Simulation summary

formula & symmetry & case & theory & volume [Å³ per atom] & measured \\
\hline
BaCuSO & Pmmm, orthorhombic & +0.75% [001] uniaxial strain & DFT-PBEsol & 19.7 & - \\
C$_{10}$H$_{14}$O$_{4}$Pt & P$\bar{1}$, triclinic & under an applied pressure of 1.5 GPa & rVV10 & 8.5 & C10H14O4Pt (P-1) at ambient pressure: volume = 9.54 Å³/atom (200 K, diffraction) \\
SrCa$_{5}$Pt$_{3}$Li$_{3}$ & Cm, monoclinic & under an applied pressure of 2 GPa & DFT-PBEsol & 25.5 & - \\
Cs$_{2}$KRbMg$_{2}$Cd$_{2}$Sb$_{4}$ & Fmm2, orthorhombic & +2.4% [100] uniaxial strain & DFT-HSE06 & 36.0 & - \\
HfTaCSi & R3m, rhombohedral & - & SevenNet-l3i5 (machine-learned potential) & 14.8 & - \\
In3GaAs4 & I4/mmm & at 2 GPa & DFT-r2SCAN & 21.5 & - \\
KCN$_{5}$O$_{2}$ & Cc, monoclinic & (001) in-plane biaxial strain of -1% & DFT-r2SCAN & 13.7 & - \\
Sc$_{2}$W$_{2}$BC$_{2}$ & P1, triclinic & (001) in-plane biaxial strain of -0.8% & DFT-r2SCAN & 13.2 & - \\
TlCuSnTe$_{3}$ & P2$_{1}$/m, monoclinic & - & DFT-r2SCAN & 30.7 & - \\
Sc$_{2}$Ti$_{2}$Ni$_{7}$Pd$_{5}$ & I$\bar{4}$2m, tetragonal & (001) in-plane biaxial strain of +1.5% & MACE-MPA-0 (machine-learned potential) & 14.0 & - \\
UPtCu$_{4}$ & F$\bar{4}$3m, cubic & - & DFT-HSE06 & 14.1 & - \\
Ba$_{2}$Mg$_{6}$Si$_{2}$Ge & Cm, monoclinic & - & DFT-PBEsol & 25.3 & - \\
C$_{6}$H$_{6}$N$_{2}$O$_{5}$ & P2$_{1}$/c, monoclinic & under an applied pressure of 2 GPa & r2SCAN+rVV10 & 8.8 & C6H6N2O5 (P21/c) at ambient pressure: volume = 10.14 Å³/atom (150 K, diffraction) \\
TiIrCu$_{4}$ & F$\bar{4}$3m, cubic & (001) in-plane biaxial strain of +2.4% & HISS & 12.8 & - \\
t-hafnium(IV) oxide & - & -0.8% [110] uniaxial strain & DFT-r2SCAN & 10.9 & unstrained HfO2 (P21/c): volume = 11.53 Å³/atom (diffraction) \\
Ga$_{6}$C$_{3}$N$_{2}$ & R$\bar{3}$m, rhombohedral & - & DFT-PBEsol & 12.1 & - \\